Calculated properties

* delafossite PdCoO2 [R-3m]: PBE a-axis length 2.862 Å, lattice constant c 17.84 Å; vs expt.: a = 2.831, c = 17.746 Å (delafossite 3R, hexagonal setting, powder X-ray diffraction)
* YScGa4N6 [Cm], Zn incorporated on the Ga sublattice (Zn_Ga) (site 2 of 2), 12.5% Zn: PBEsol a-axis length 5.802 Å, length of lattice vector b 10.11 Å, lattice constant c 5.202 Å, mean distance between the dopant and its 4 nearest neighbours 1.995 Å, relative variation of the volume per atom 0.334 %
* NaSn2 [C2/m]: PBEsol a-axis length 13.40 Å, length of lattice vector b 6.879 Å, lattice constant c 15.43 Å, angle β between the conventional lattice vectors a and c 102.5 deg; vs expt.: a = 13.392, b = 6.854, c = 15.489 Å (150 K, X-ray diffraction, on the paper's own axes)
* ScZrCo2In [Cmmm]: LDA a-axis length 9.662 Å, length of lattice vector b 9.947 Å, lattice constant c 3.296 Å, crystal density 7.734 g/cm3, average nearest-neighbor distance ⟨d_NN⟩ 2.540 Å, mean separation ⟨d⟩ between zirconium and its 6 closest neighbors 2.629 Å
* Si4Ge3C [P-43m], P substituting for Ge, 1 in 12: PBE a-axis length 5.268 Å, mean distance between the dopant and its 4 nearest neighbours 2.333 Å, relative variation of the volume per atom -0.901 %
* SnPI [Cm]: PBEsol a-axis length 13.10 Å, length of lattice vector b 7.762 Å, lattice constant c 9.119 Å, crystal density 5.055 g/cm3, average nearest-neighbor distance ⟨d_NN⟩ 2.696 Å, angle β between the conventional lattice vectors a and c 128.4 deg
* SnGe2Si5 [Amm2]: PBEsol a-axis length 3.966 Å, length of lattice vector b 7.984 Å, lattice constant c 11.28 Å, crystal density 3.759 g/cm3, average nearest-neighbor distance ⟨d_NN⟩ 2.407 Å, mean separation ⟨d⟩ between germanium and its 4 closest neighbors 2.461 Å
* thortveitite-type magnesium diarsenate [C2/m], P incorporated on the As sublattice (P_As), 1 in 6: PBE a-axis length 6.580 Å, length of lattice vector b 8.617 Å, lattice constant c 4.792 Å, mean distance between the dopant and its 4 nearest neighbours 1.557 Å, relative variation of the volume per atom -2.123 %